r2SCAN+rVV10 run on CaCo2P2 (I4/mmm), no spin finished: heat of formation = -0.83 eV/atom
r2SCAN+rVV10 run on Ba11In6O3 (I4/mcm) finished: heat of formation = -1.25 eV/atom
DFT (r2SCAN) run on HfNbSi (P4/nmm) finished: heat of formation = -0.74 eV/atom
DFT (r2SCAN) run on CaLaN4 (P4/mmm) finished: heat of formation = -0.79 eV/atom
r2SCAN+rVV10 run on HoHCl2 (P63/mmc) finished: heat of formation = -2.11 eV/atom
r2SCAN+U run on SrFeTeO6 (C2) finished: heat of formation = -1.83 eV/atom
DFT (r2SCAN) run on ScIn (I41/amd) finished: heat of formation = -0.44 eV/atom
hybrid DFT (HSE06) run on ordered Mg0.5Zn0.5Te (P3m1) finished: heat of formation = -0.81 eV/atom
hybrid DFT (HSE06) run on PrAgOSe (P4/nmm) finished: heat of formation = -2.04 eV/atom
DFT (r2SCAN) run on Li3Ag2 (P4/mmm) finished: heat of formation = -0.13 eV/atom
DFT (r2SCAN) run on ZrPtSn (F-43m) finished: heat of formation = -1.15 eV/atom
r2SCAN+rVV10 run on defect chalcopyrite zinc aluminum selenide finished: heat of formation = -0.98 eV/atom
r2SCAN+rVV10 run on indium(III) antimonide-IV (Cmcm) finished: heat of formation = -0.07 eV/atom [experiment: InSb (cubic, F-43m): formation enthalpy -30.5 kJ/mol (298 K)]
DFT (r2SCAN) run on KC3O4N3 (C2/m) finished: heat of formation = -0.31 eV/atom
r2SCAN+rVV10 run on scandium antimonide (Pm-3m) finished: heat of formation = -0.69 eV/atom [experiment: ScSb (Fm-3m): formation enthalpy -224 kJ/mol (298 K, direct synthesis calorimetry)]
DFT (r2SCAN) run on ScTiN2 (I41/amd) finished: heat of formation = -2.04 eV/atom
DFT (r2SCAN) run on KSrP (Pnma) finished: heat of formation = -0.92 eV/atom
DFT (r2SCAN) run on Mg31Ru32GeP32 (Cm) finished: heat of formation = -0.68 eV/atom
DFT (r2SCAN) run on BaAu2P4 (Fddd) finished: heat of formation = -0.58 eV/atom
DFT (r2SCAN) run on Ca2ZnWO6 (P21/c) finished: heat of formation = -2.71 eV/atom
r2SCAN+rVV10 run on YIrCu (Pnma) finished: heat of formation = -0.49 eV/atom
DFT (r2SCAN) run on Ni6GaSi (Fm-3m) finished: heat of formation = -0.35 eV/atom
r2SCAN+U run on Mn2VO5 (Pnma) finished: heat of formation = -2.20 eV/atom
hybrid DFT (HSE06) run on magnesium orthovanadate (Cmce) finished: heat of formation = -2.68 eV/atom